First-principles data

compound & symmetry & system & method & remark & result & experimental value \\
\hline
NaLi$_2$Ba$_3$SbBi$_2$ & No. 8 & - & DFT-r2SCAN & doubtful: it includes the strain energy of another functional's geometry & configurational energy (Amm2 ordering taken as zero) 2.471 meV per atom & - \\
CoIn$_2$ & No. 36 & at 7.5 gigapascals & DFT-PBEsol & - & average DOS within approximately ±0.2 eV of the Fermi level 0.590 states/eV per atom; enthalpy relative to the Fddd phase 151.7 meV per atom & - \\
POF & No. 92 & - & DFT-r2SCAN & - & ρ$_{calc}$ 2.311 g/cm^3; mean nearest-neighbour (NN) spacing 1.652 Å; lattice parameter along the a axis 5.155 Å; lattice parameter c 7.137 Å; mean bond length between the P site and its 6 nearest neighbours 2.294 Å & - \\
Mo$_2$CrRuN$_4$ & No. 164 & P$\bar{3}$m1 atomic arrangement with 9% mixed pairs & DFT-HSE06 & doubtful: it includes the strain energy of another functional's geometry & energy per atom referenced to the P$\bar{3}$m1-ordered phase with 18% unlike pairs 150.3 meV per atom & - \\
4Hb-TaS$_2$ & - & +3% strain applied along the [1$\bar{1}$00] axis & rev-vdW-DF2 & - & atomic volume 19.3 Å^3/atom & unstrained TaS2 (Fmm2): volume 35.06 Å³/atom (diffraction) \\
Y$_3$Ga$_2$SiGe & No. 8 & - & DFT-HSE06 & - & Debye temperature (elastic) 371.7 K & - \\
Mo$_2$As$_2$P & No. 8 & - & AM05 & - & average DOS within approximately ±0.2 eV of the Fermi level 0.280 states/eV per atom & - \\
Pb$_2$YSbO$_6$ & No. 225 & lattice parameters set to Ba$_2$YSbO$_6$ values & DFT-HSE06 & - & calculated minimum direct energy gap 3.616 eV; median energy of optical excitations 7.414 eV & - \\
MgSc$_2$Ir & No. 123 & under biaxial strain of +1% in the (110) plane & OFR2 & - & atomic volume 20.2 Å^3/atom & - \\
TaMnNiRh & No. 119 & uniaxial [001] strain of +1.5%, laterally clamped & DFT-PBEsol & - & average DOS within approximately ±0.4 eV of the Fermi level 0.846 states/eV per atom; max. atomic spin moment m$_s$ 2.427 Bohr magnetons; strain energy 3.498 meV per atom; applied uniaxial stress (σ > 0 for tension) 5.578 GPa & - \\
Na4K2I5Cl & C2/m & +1.2% shear strain between [010] and [001] & DFT-HSE06 & - & hole eff. mass (directional harmonic avg.) 0.985 m_e; strain energy 0.104 meV per atom; shear stress component 0.077 GPa & - \\
Y$_6$PdIn$_2$ & No. 189 & [1$\bar{1}$00]–[11$\bar{2}$0] shear strain: +3.6% & DFT-PBEsol & - & average DOS within approximately ±0.2 eV of the Fermi level 1.477 states/eV per atom; strain energy 2.635 meV per atom; shear stress component 0.875 GPa & - \\
LiTiPtGa & No. 216 & - & DFT-r2SCAN & - & calculated minimum direct energy gap 1.730 eV & - \\
C$_4$HN$_5$ & No. 14 & under biaxial strain of +0.8% in the (010) plane & rVV10 & - & calculated VBM–CBM gap 3.82 eV & - \\
Ba2WGaO6 & Fm-3m & - & DFT (LDA) & - & formation energy from the elements -2.76 eV atom⁻¹ & - \\
hexagonal UPd2Al3 & No. 191 & - & WC & not the ground state & total magnetic moment per atom 0.35 Bohr magnetons per atom & - \\